orthorhombic PtPd2 (space group #63); LDA (VWN) (remark: doubtful); DOS within ~0.4 eV of EF: 1.603 states/eV per atom
NbSi2C3 (space group P3m1); DFT (PBE) (remark: doubtful: the average over energy may be far from the value at the Fermi level itself, and can even change the other way); DOS within ~0.4 eV of EF: 0.303 states/eV per atom
orthorhombic W4HfSi7 (space group #38), P = 4 GPa; vdW-DF-cx; DOS within ~0.4 eV of EF: 0.167 states/eV per atom
tetragonal Nb5Si3 (space group #140), +3% isotropic strain within the (001) plane; SCAN; DOS within ~0.4 eV of EF: 0.411 states/eV per atom
orthorhombic NbMo3S8 (space group #25), +1.5% shear, axes [100] and [001]; PBE+D3(BJ); DOS within ~0.4 eV of EF: 0.241 states/eV per atom; E(ε) − E(0): 0.975 meV/atom; shear stress component: 1.216 GPa
Nb4As3P (space group Cm); DFT (PBEsol); DOS within ~0.4 eV of EF: 0.268 states/eV per atom
trigonal ordered NbMoS0.5Se3.5 (space group #156); DFT (LDA); DOS within ~0.4 eV of EF: 0.388 states/eV per atom
TaTi2SnSe8 (space group P2/m); SCAN; DOS within ~0.4 eV of EF: 0.301 states/eV per atom
Sr4SbNbS8 (space group C2/m); DFT (PBE) (remark: doubtful: the average over energy may be far from the value at the Fermi level itself, and can even change the other way); DOS within ~0.4 eV of EF: 0.193 states/eV per atom
tetragonal CuMnSb (space group #119); DFT (PBEsol); DOS within ~0.4 eV of EF: 0.402 states/eV per atom; maximum site-projected spin moment: 3.834 μ_B; vs experiment: CuMnSb (F-43m): ordered moment = 3.4 μB (for Mn, 10 K, time-of-flight neutron powder diffraction refinement)
TiNbGeSi3 (space group C222), on the lattice of TiZrGeSi3; r2SCAN+rVV10; DOS within ~0.4 eV of EF: 0.295 states/eV per atom
trigonal ordered VS0.5Te1.5 (space group #164), lattice fixed to that of Mo2STe3; rev-vdW-DF2; DOS within ~0.4 eV of EF: 0.691 states/eV per atom; spin polarisation near the Fermi level: -14.23 %; maximum site-projected spin moment: 0.769 μ_B
orthorhombic MgNi2P (space group #62), -1% uniaxial deformation along [001]; DFT (PBE); DOS within ~0.4 eV of EF: 0.389 states/eV per atom
orthorhombic Ir5Co3Al8 (space group #38); DFT (LDA); DOS within ~0.4 eV of EF: 0.298 states/eV per atom
Ta5Pt3Si8 (space group Pm), +2.25% biaxial strain in the (001) plane; r2SCAN+rVV10; DOS within ~0.4 eV of EF: 0.403 states/eV per atom
cubic Cu4In7Sn (space group #215); DFT (LDA); DOS within ~0.4 eV of EF: 0.300 states/eV per atom
orthorhombic perovskite LaMnO3, -1.6% isotropic strain within the (001) plane; DFT (r2SCAN); DOS within ~0.4 eV of EF: 0.112 states/eV per atom; spin polarisation near the Fermi level: 99.62 %; maximum site-projected spin moment: 3.749 μ_B; E(ε) − E(0): 5.135 meV/atom; average in-plane normal stress (+ tensile, − compressive): -3.944 GPa; vs experiment: unstrained LaMnO3 (orthorhombic, Pnma): ordered moment = 3.7 μB (for Mn, 4.2 K)
In (space group I-43m); DFT (r2SCAN) (remark: doubtful); DOS within ~0.4 eV of EF: 0.430 states/eV per atom
orthorhombic Sb (space group #65); DFT (PBEsol); DOS within ~0.4 eV of EF: 0.530 states/eV per atom
Ta3WC4 (space group P-1), C2/m order with 42% unlike pairs; DFT (PBE); DOS within ~0.4 eV of EF: 0.336 states/eV per atom; configurational energy relative to the ordered C2/m structure containing 46% unlike pairs: 1.797 meV/atom
rhombohedral Ti3Ni4 (space group #148); DFT (r2SCAN); DOS within ~0.4 eV of EF: 0.785 states/eV per atom
Ta2WC3 (space group C2/m), +2.4% uniaxial strain along [010]; DFT (PBEsol); DOS within ~0.4 eV of EF: 0.367 states/eV per atom; stress along the uniaxial loading direction (positive for tension): 11.05 GPa
orthorhombic RuV3O8 (space group #65), -1% uniaxial deformation along [001]; DFT (PBE) (remark: doubtful); DOS within ~0.4 eV of EF: 0.540 states/eV per atom; spin polarisation near the Fermi level: 44.52 %; maximum site-projected spin moment: 0.579 μ_B; E(ε) − E(0): 0.730 meV/atom; stress along the uniaxial loading direction (positive for tension): -2.212 GPa
WMo2N3 (space group Cmc21), at 7.5 GPa; DFT (r2SCAN); DOS within ~0.4 eV of EF: 0.436 states/eV per atom